GeSi2 (P3m1), (11-20) biaxial strain, ε = -2.4% by PBEsol → theoretical band gap 0.00 eV
Ba2ZrTiO6 (P4/mmm), started as Pmm2 by PBE → energy of formation -3.21 eV per atom
ZrPI, sheet by PBEsol → theoretical band gap 1.59 eV
Cu2CrNb2O8 (C2/c) by PBE+U → energy of formation -2.25 eV per atom
HfZrO4 (P-421m) by PBE → energy of formation -3.48 eV per atom
GeGa (I-4m2) by PBE → density of states within about 0.2 eV of the Fermi level 0.472 states/eV per atom, mean Fermi velocity 10.78 10⁵ m/s
Mn4Ni3Pd (Im-3m), (111) biaxial strain, ε = +2% by SevenNet-0 (machine-learned potential) → energy relative to the unstrained cell 7.851 meV/atom, mean in-plane stress, positive in tension 4.605 GPa
nickel hexathiohypodiphosphate (C2/m), (001) biaxial strain, ε = +0.75% by rVV10 → lattice constant a 5.917 Å, lattice constant b 10.25 Å, lattice constant c 6.606 Å, density 3.227 g/cm³, mean distance to the nearest neighbour 2.151 Å, shortest distance from Ni to its first shell of neighbours 2.475 Å [experimental value: NiPS3 (monoclinic layered, C2/m): a = 5.816, b = 10.074, c = 6.621 Å (single crystal, 293 K, single-crystal XRD, on the paper's own axes)]
silver orthothiophosphate (I-42m) by r²SCAN → mean electron mass 0.23 electron masses
cadmium metastannate (R3c) by PBEsol → longitudinal speed of sound in a polycrystal 5.903 km/s, transverse speed of sound in a polycrystal 3.109 km/s, elastic Debye temperature 446.0 K [experimental value: CdSnO3 (perovskite structure, Pnma): longitudinal speed of sound = 6.33 km/s (polycrystal), transverse speed of sound = 3.38 km/s (polycrystal)]
O3-NaRhO2, (0001) biaxial strain, ε = +1.5% by PBEsol → strain normal to the (0001) plane -1.321 %
Pb2HfSnO6 (P4/mmm), at 20 GPa by PBE0@PBE → theoretical smallest direct gap 4.305 eV